The (001) surface of Ru2GeSi (space group P21) (9.5 Å film) was studied in DFT (PBE), where its E_vac − EF equals 4.54 eV.

Within DFT (PBEsol), a (1 0 0)-oriented surface of Zr2N (space group P42/mnm, no. 136) (13.4 Å film) is found to have an E_vac − EF of 3.35 eV.

Within DFT (PBE), a (0 0 1)-oriented surface of FeB (space group Cmcm, no. 63) (7.4 Å film) is found to have an E_vac − EF of 4.94 eV. In the lab, FeB (Pnma) shows a work function of 3.6 eV.

Within DFT (r2SCAN), substitutional iodine on the sulfur site (IS) in a sheet of TaS2 (1 in 24) (remark: doubtful) is found to have an E_vac − EF of 5.96 eV.

The (10-10) surface of TiCoSi (space group P-62m) (10.3 Å film) was studied in DFT (PBEsol), where its E_vac − EF equals 4.00 eV.

A (11-20)-oriented surface of anti-CdI2-type Ag2F (7.4 Å film) was studied in DFT (PBE), where its E_vac − EF equals 4.35 eV.

Within DFT (PBE), the (001) surface of rutile-type PdF2 (space group P42/mnm) (3.5 Å film) (remark: doubtful) is found to have an E_vac − EF of 5.61 eV.

Within DFT (PBEsol), a (11-20)-oriented surface of MoGeC2 (space group P3m1, no. 156) (6.4 Å film) is found to have an E_vac − EF of 4.69 eV.

A (1 0 0)-oriented surface of TiSe (space group Pnma, no. 62) (6.4 Å film) was studied in RPBE, where its E_vac − EF equals 4.55 eV.

A (0 1 0)-oriented surface of CoNiRu (space group Imm2, no. 44) (7.1 Å film) was studied in DFT (PBEsol), where its E_vac − EF equals 5.17 eV.

A free-standing 2D crystal of hexagonal graphite (C) (1 layer) was studied in DFT-LDA (remark: doubtful), where its E_vac − EF equals 4.48 eV. Experiment gives C (graphene monolayer, P63/mmc) a work function of 4.65 eV (monolayer, ultraviolet photoemission spectroscopy).

The (010) surface of marcasite FeTe2 (space group Pnnm) (15.6 Å film) was studied in DFT (PBE) (remark: doubtful), where its E_vac − EF equals 4.73 eV.

A sheet of NbSn3S8 (space group P-3m1) (1 layer) was studied in vdW-DF-C09, where its E_vac − EF equals 5.91 eV.

Within DFT (PBEsol), a (1 0 1)-oriented surface of ZrGeSb (space group P4/nmm, no. 129) (6.9 Å film) is found to have an E_vac − EF of 4.61 eV.

A (11-20)-oriented surface of Nb2CN (space group P3m1, no. 156) (8.1 Å film) was studied in DFT (PBEsol), where its E_vac − EF equals 3.93 eV.

A free-standing 2D crystal of GeSSe (under -1% of biaxial strain in its plane) was studied in DFT-LDA (remark: doubtful), where its E_vac − EF equals 6.04 eV.

Within DFT (PBEsol), a (1 1 0)-oriented surface of NiS (space group Fm-3m, no. 225) (13.2 Å film) is found to have an E_vac − EF of 5.02 eV.

The (100) surface of CoNiCu (space group I4mm) (6.2 Å film) was studied in DFT (PBE), where its E_vac − EF equals 4.44 eV.

Within WC, a (110)-oriented film of VB (about 8 Å thick) is found to have an E_vac − EF of 4.38 eV.

The (11-20) surface of Sc2TaNbN4 (space group P-6m2) (6.2 Å film) was studied in DFT (PBEsol), where its E_vac − EF equals 2.85 eV.

Within DFT-LDA, the (101) surface of MoN (space group I4/mmm) (11.0 Å film) is found to have an E_vac − EF of 4.78 eV. When MoN (phase not stated) is measured, the work function is 5.33 eV (capacitor top electrode material).

A (0001)-oriented surface of BaPb3 (space group R-3m, no. 166) (5.7 Å film) was studied in DFT-LDA, where its E_vac − EF equals 2.94 eV.

The (110) surface of B2 CoGa (space group Pm-3m) (10.2 Å film) was studied in r2SCAN+rVV10, where its E_vac − EF equals 4.98 eV.

Within DFT (PBE), a (1 0 0)-oriented surface of CsZr2As2 (space group I4/mmm, no. 139) (9.1 Å film) is found to have an E_vac − EF of 3.41 eV.

Within DFT (PBEsol), a (0 1 0)-oriented surface of CoFe (space group Cmmm, no. 65) (4.0 Å film) is found to have an E_vac − EF of 4.98 eV.

A (1 0 0)-oriented surface of GaSb (space group I-4m2, no. 119) (10.9 Å film) was studied in r2SCAN+D3(BJ), where its E_vac − EF equals 4.53 eV. In experiments on GaSb (F-43m), the work function is 4 eV (single crystal, (100) face, p-type).

A (0 0 1)-oriented surface of YP (space group Fm-3m, no. 225) (14.0 Å film) was studied in DFT (PBEsol), where its E_vac − EF equals 4.13 eV.

Within DFT (PBEsol), a (010)-oriented film of Ti2GaSi (about 10 Å thick (on the ordered crystal's own axes)) (remark: doubtful: a missing or small moment may come from starting with too little spin, or none) is found to have an E_vac − EF of 4.32 eV.

Within DFT (PBEsol), a (1 1 0)-oriented surface of TiN (4.5 Å film) is found to have an E_vac − EF of 3.26 eV. Experiment gives TiN (Fm-3m) a work function of 4.7 eV.

Within DFT (PBE), the (001) surface of AgAl (space group I41/amd) (6.3 Å film) is found to have an E_vac − EF of 4.36 eV.

A (100) film of HgIn2 (about 9 Å thick, with Zn for the outermost Hg) was studied in DFT (PBEsol), where its E_vac − EF equals 4.07 eV.

A (10-10)-oriented surface of Li5Al4 (space group P-3m1, no. 164) (3.8 Å film) was studied in DFT (PBE), where its E_vac − EF equals 2.02 eV.